- CuMg2AlSe4 in No. 31: r2SCAN+rVV10 mean atomic volume 23.7 Å^3/atom
- FeAl3Si2 in No. 108: DFT-r2SCAN mean atomic volume 14.3 Å^3/atom
- Sc4C3 in I-43d: DFT-r2SCAN mean atomic volume 13.3 Å^3/atom
- Nb2AlC MAX phase in P63/mmc: DFT-r2SCAN mean atomic volume 14.5 Å^3/atom
- K2BaSnTe4 in No. 18, non-spin-polarized: DFT-HSE06 mean atomic volume 39.6 Å^3/atom
- spinel magnesium scandium selenide: r2SCAN+rVV10 mean atomic volume 24.6 Å^3/atom
- La3Al2 in No. 136: DFT-r2SCAN mean atomic volume 30.1 Å^3/atom
- NiCd in No. 123: DFT-r2SCAN mean atomic volume 14.7 Å^3/atom; vs experiment: NiCd (Fd-3m): volume 15.41 Å³/atom (293 K, diffraction)
- Pt2CdZn in P4/mmm: DFT-r2SCAN mean atomic volume 15.6 Å^3/atom; vs experiment: volume 15.22 Å³/atom (diffraction)
- Zr3SnO8 in No. 215: DFT-PBEsol mean atomic volume 11.1 Å^3/atom
- Zr2Fe3Ir in R-3m: DFT-r2SCAN mean atomic volume 15.5 Å^3/atom
- ZrSnGe in No. 63: DFT-r2SCAN mean atomic volume 21.0 Å^3/atom
- Mg2Al2Te5 in No. 164: r2SCAN+rVV10 mean atomic volume 29.9 Å^3/atom
- Cu7Zn9 in No. 221: DFT-r2SCAN mean atomic volume 12.6 Å^3/atom
- MnNi4Zn3 in No. 166: DFT-r2SCAN mean atomic volume 11.8 Å^3/atom
- AgZnCl3 in No. 15: r2SCAN+rVV10 mean atomic volume 23.4 Å^3/atom
- Ba3CuZn3 in No. 12: DFT-r2SCAN mean atomic volume 30.8 Å^3/atom
- NbRu5 in No. 65: DFT-r2SCAN mean atomic volume 14.3 Å^3/atom
- lead zirconium oxide in No. 38: DFT-r2SCAN mean atomic volume 14.7 Å^3/atom; vs experiment: volume 14.36 Å³/atom (diffraction)
- Hf4Fe2In5 in No. 10: DFT-r2SCAN mean atomic volume 20.1 Å^3/atom
- Ag3PbF6 in No. 65: DFT-r2SCAN mean atomic volume 17.1 Å^3/atom
- Li5Ti2V3O10 in No. 2: r2SCAN+U mean atomic volume 9.1 Å^3/atom
- MnFe4 in No. 69: revTPSS mean atomic volume 10.8 Å^3/atom
- NaFeSnO4 in Pnma: r2SCAN+U mean atomic volume 11.4 Å^3/atom
- Fe5SiO8 in R3m: r2SCAN+U mean atomic volume 10.4 Å^3/atom
- NaAgGa6 in P4/mmm: DFT-r2SCAN mean atomic volume 19.9 Å^3/atom
- carlfriesite (CaTe3O8): DFT-r2SCAN mean atomic volume 13.5 Å^3/atom; vs experiment: volume 13.37 Å³/atom (diffraction)
- Mg2HgCdS4 in No. 121: DFT-HSE06 mean atomic volume 24.1 Å^3/atom
- Ba5SnI5 in No. 12: DFT-r2SCAN mean atomic volume 48.5 Å^3/atom
- LiY2TlO in No. 123: DFT-r2SCAN mean atomic volume 19.4 Å^3/atom
- Cu2ZnSiTe2S2 in No. 5: DFT-HSE06 mean atomic volume 22.2 Å^3/atom
- TiPtGa in No. 194: DFT-r2SCAN mean atomic volume 15.3 Å^3/atom